Computed values

compound	space group	system	theory	volume [Å³ per atom]	expt.
Sb2Se3	C2/m	-	DFT (LDA)	25.2	Sb2Se3 (Pnma): volume 27.09 Å³/atom (diffraction)
L12 Pt3Sn	Pm-3m	-2.25% biaxial strain in the (110) plane	PET-OMAD-S (machine-learned potential)	15.8	unstrained Pt3Sn (Pm-3m): volume 16.00 Å³/atom (diffraction)
tetragonal barium strontium hafnium oxide (BaSrHf2O6)	P4/mmm	P4/mmm order with 67% unlike pairs	DFT-PBE	14.6	-
orthorhombic titanium iridium oxide (TiIrO4)	Cmmm	-1% uniaxial strain along [001]	DFT-PBEsol	10.5	-
orthorhombic Mo2GeSi3	Amm2	+1.6% uniaxial strain along [100]	DFT-PBEsol	13.9	-
BiTaTe4	P-6m2	-2.25% uniaxial strain along [11-20]	rev-vdW-DF2	29.7	-
ZrSiC2	P3m1	-	DFT-PBEsol	13.1	-
monoclinic NiPt3GeSi3	Pm	+2% uniaxial strain along [001]	PET-OMat-S (machine-learned potential)	15.0	-
inverse Heusler NiFe2Si	-	at 15 GPa	DFT-PBE	10.6	-
tetragonal potassium zinc oxide (K2Zn6O7)	P42/mnm	-0.8% biaxial strain in the (001) plane	DFT-PBEsol	12.9	unstrained K2Zn6O7 (P42nm): volume 13.20 Å³/atom (diffraction)
orthorhombic zirconium tantalum cobalt silicide (Zr2TaCo2Si3)	Cmc21	+0.8% biaxial strain in the (001) plane	DFT-PBEsol	14.7	-
monoclinic lithium cobalt manganese oxide (Li7Co3Mn2O12)	C2/m	-	PBE+U	8.3	-
orthorhombic Zr2Hf2CN3	Imm2	-	DFT-PBEsol	11.8	-
Ga5AlP4As2	Cm	-3% biaxial strain in the (100) plane	PET-OMat-S+D3(BJ) (machine-learned potential)	20.3	-
InGaAl2N4	Cm	+2% biaxial strain in the (001) plane	DFT-PBE	12.6	-
C15 MgZn2	Fd-3m	-	DFT-PBEsol	16.0	MgZn2 (P63/mmc): volume 16.23 Å³/atom (diffraction)